Simulation summary

With PBE0, we obtain for LiScPb2O6 in R3 (remark: doubtful) a theoretical widest gap near the Fermi level of 3.064 eV.
With rVV10, we obtain for an As_P center in CrPS4 in C2/m (substituted fraction x = 1/6) a theoretical widest gap near the Fermi level of 0.371 eV and a theoretical gap between filled and empty levels of 0.371 eV. Measurements on undoped CrPS4 (C2/m) find an optical gap of 1.4 eV (optical absorption edge).